First-principles data

The (110) surface of Sr [Im-3m] (13.2 Å film) was studied in DFT (LDA) (remark: doubtful), where its D(E) averaged from about 0.2 eV below to about 0.2 eV above EF equals 1.044 states/eV per atom.

Within PBE+D3(BJ), a 2D sheet of CdI2-type magnesium bromide (1-layer slab) is found to have a computed lowest direct bandgap of 4.861 eV. In experiments on bulk MgBr2 (P-3m1), the band gap is 8.2 eV.

Within r2SCAN+D3(BJ), ordered W0.25Mo0.75S2 [Cm] is found to have an a-axis length of 10.99 Å, a b of 6.344 Å, a lattice constant c of 6.413 Å, a density of 5.644 g cm⁻³, an average nearest-neighbor distance of 2.399 Å and a conventional unit cell angle β of 106.6 degrees.

Within rev-vdW-DF2, TaSiC2(11-20) surface [R3m] (6.4 Å slab) is found to have a VBM depth below vacuum of 4.51 eV.

Within DFT-PBEsol, the (010) surface plane of cesium triiodide (CsI3) [Pnma] (10.2 Å slab) is found to have a VBM depth below vacuum of 5.60 eV.

Within DFT-PBEsol, ordered In0.75Al0.25N [P3m1] is found to have an a-axis length of 3.419 Å and a lattice constant c of 11.17 Å.

Within hybrid DFT (HSE06), a 2D sheet of 6R-lead(II) iodide (4 monolayers) is found to have a conduction band minimum below the vacuum level of 3.65 eV.

The (11-20) surface of CuAl [R-3m] (8.2 Å film) was studied in DFT (LDA), where its computed bandgap energy equals 0.00 eV. As measured, bulk CuAl (body-centered orthorhombic) has a band gap of 0 eV (metallic, no gap).

Within DFT (r2SCAN), WRuN(100) surface [P4/nmm] (4.2 Å slab) is found to have an average nearest-neighbor distance of 1.996 Å, a separation of the film's two opposite outermost atomic planes of 3.169 Å and a min. internuclear distance of 1.898 Å.

Within DFT-PBEsol, ZrTi3O8 [Cm] is found to have an a-axis length of 10.57 Å, a b of 3.838 Å and a lattice constant c of 7.649 Å.

Cs2AgCuO2 [C2/m] was studied in DFT-PBE, where its E_form equals -0.88 eV atom⁻¹.

Within PBE+D3(BJ), a 2D sheet of CdBrI [P3m1] (1-layer slab) is found to have an average nearest-neighbor distance of 2.884 Å, a thickness d from the bottommost to the topmost atom of 3.321 Å and an a-axis length of 4.131 Å.

Within DFT-PBE, magnesium germanium nitride (MgGeN2) [R3m] (remark: doubtful: the gap is so narrow that the bands may be inverted) is found to have an average electron effective mass of 0.12 m₀.

Within MACE-MPA-0 (machine-learned potential), Ti2N2O [Cmc21] (remark: without LO-TO splitting) is found to have a highest optical phonon frequency at Γ of 743 1/cm.

Within GFN1-xTB (tight binding), the neutral silicon self-interstitial (Si_i) in Si3C [P-4m2] (32-atom host supercell) is found to have a D(E) averaged from about 0.4 eV below to about 0.4 eV above EF of 0.100 states/eV per atom.

Within DFT-PBE, a neutral rhodium-site vacancy (V_Rh) in RuRhAl2 [P4/mmm] (32-atom host supercell) (remark: doubtful) is found to have a D(E) averaged from about 0.4 eV below to about 0.4 eV above EF of 0.406 states/eV per atom.

A neutral indium-site vacancy (V_In) in ordered Sc0.5In0.5N [P3m1] ((0001)-oriented, in-plane biaxial strain of -2%, supercell size 36 atoms) was studied in DFT-PBEsol, where its net spin magnetisation per cell equals 3 μ_B and its maximum local spin moment equals 0.510 μ_B.

Within PBE0@PBE, ordered Ge0.25Si0.75(11-20) surface [P3m1] (5.8 Å thick hydrogen-passivated film) is found to have a conduction band minimum below the vacuum level of 2.36 eV.

The (0001) surface of hcp Ni [P63/mmc] (10.0 Å film) was studied in DFT-PBEsol, where its D(E) averaged from about 0.2 eV below to about 0.2 eV above EF equals 1.968 states/eV per atom and its spin polarization near EF equals -83.58 %.

α-germanium telluride(11-20) surface [R3m] (8.4 Å slab) was studied in DFT-PBE, where its computed bandgap energy equals 0.69 eV. Experiment gives bulk GeTe (distorted rock salt, R3m) a band gap of 0.6 eV.

The (001) surface of MnP-type WP [Pnma] (12.5 Å film) was studied in DFT (r2SCAN), where its WF equals 4.88 eV.

Within DFT-PBE, ordered Mg0.5Zn0.5O(11-20) surface [R3m] (4.9 Å slab) (remark: doubtful: it includes the strain energy of another functional's geometry) is found to have a surface energy per unit area of 1.15 J/m2.

A 2D sheet of TaVNb2S8 was studied in DFT-PBE, where its magnetization M equals 0.15 Bohr magnetons per atom.

Within MACE-MPA-0 (machine-learned potential), a neutral titanium-site vacancy (V_Ti) in a sheet of TiSTe (biaxial strain ε∥ = +1%, cell size 36 atoms, pure-element references) is found to have an E_f of 3.83 eV.

hcp copper(0001) surface (16.5 Å slab) was studied in DFT-PBEsol, where its WF equals 4.89 eV. As measured, Cu (phase not stated) has a work function of 4.65 eV (clean surface in vacuum).

Antimony on the silicon site (Sb_Si) (next to 1 Co and 3 Ni) in CoNi3Si8 [Pmmm] (1 out of 16) was studied in DFT-PBE, where its D(E) averaged from about 0.4 eV below to about 0.4 eV above EF equals 0.264 states/eV per atom.

Within EAM (force field), W6Mo [C2/m] is found to have a compression modulus of 303 GPa.

Li7Ag2N3 [R-3m] was studied in DFT-PBEsol, where its computed bandgap energy equals 0.50 eV.

Within DFT (r2SCAN), a 2D sheet of HfPtS2Se2 [Pm] (1-layer slab) (remark: doubtful) is found to have a VBM depth below vacuum of 5.98 eV.

Within DFT-PBEsol, Ag4AuCuSn6 [R-3] is found to have a D(E) averaged from about 0.4 eV below to about 0.4 eV above EF of 0.367 states/eV per atom.

Within PET-OMat-S (machine-learned potential), neutral hydrogen at an interstitial site (H_i) in zinc blende beryllium selenide [F-43m] (54-atom supercell, Se-rich conditions) is found to have an E_f of 2.18 eV.

Within PBE+D3(BJ), a neutral tellurium-site vacancy (V_Te) in ordered ZnSe0.5Te0.5 [P3m1] (relative to the pure elements, supercell of 36 atoms) (remark: doubtful: it includes the strain energy of another functional's geometry) is found to have an E_f of 2.61 eV.